1. phoenicochroite (Pb₂CrO₅): r2SCAN0 volume 16 Å³/atom; vs experiment: volume 16.27 Å³/atom (293 K, diffraction)